DFT results

* MgGeSi2As4 (I-4): DFT (PBE) electronic density of states near the Fermi level (within about 0.2 eV) 0.233 states/eV per atom
* Ga2SeTe2 (R-3m, no. 166): PBE+D3(BJ) electronic density of states near the Fermi level (within about 0.2 eV) 0.380 states/eV per atom
* rutile palladium dioxide: DFT (PBE) electronic density of states near the Fermi level (within about 0.2 eV) 0.846 states/eV per atom
* InPbSi (P6_3/mmc, no. 194), at a pressure of 1.5 GPa: DFT-LDA electronic density of states near the Fermi level (within about 0.2 eV) 0.390 states/eV per atom
* RhRu4 (R-3m): WC electronic density of states near the Fermi level (within about 0.2 eV) 1.073 states/eV per atom
* CuBr2 (P-3m1): vdW-DF2 electronic density of states near the Fermi level (within about 0.2 eV) 1.205 states/eV per atom, average Fermi velocity 1.687 10⁵ m/s, DOS spin polarization near E_F -75.66 %, maximum spin magnetic moment on a single atom 0.355 μB [experiment: CuBr2 (C2/m): ordered moment = 0.39 μB (for Cu, at 1.8 K, by neutron diffraction, on a powder)]
* MoNbS4, sheet, on the lattice of MoVS4: DFT (PBE) electronic density of states near the Fermi level (within about 0.2 eV) 0.610 states/eV per atom
* TiSi (Cmmm), -1% uniaxial strain along [100]: DFT (PBEsol) electronic density of states near the Fermi level (within about 0.2 eV) 0.544 states/eV per atom, strain energy per atom 0.758 meV/atom, applied uniaxial stress (σ > 0 for tension) -1.350 GPa
* Ag2BiSbO6 (R3, no. 146): MS2 (remark: doubtful: the average over energy may be far from the value at the Fermi level itself, and can even change the other way) electronic density of states near the Fermi level (within about 0.2 eV) 0.147 states/eV per atom
* HfNb3N4 (Imm2): r2SCAN meta-GGA electronic density of states near the Fermi level (within about 0.2 eV) 0.334 states/eV per atom
* CoAg2Cu (P-6m2, no. 187), +1% biaxial strain in (0001), no Poisson relaxation: r2SCAN meta-GGA electronic density of states near the Fermi level (within about 0.2 eV) 0.434 states/eV per atom, average Fermi velocity 6.515 10⁵ m/s, DOS spin polarization near E_F -37.02 %, maximum spin magnetic moment on a single atom 2.114 μB
* MnSnSe3 (R3, no. 146), [0001] axis strained uniaxially by +2%: r2SCAN meta-GGA electronic density of states near the Fermi level (within about 0.2 eV) 0.418 states/eV per atom, DOS spin polarization near E_F 38.90 %, maximum spin magnetic moment on a single atom 4.284 μB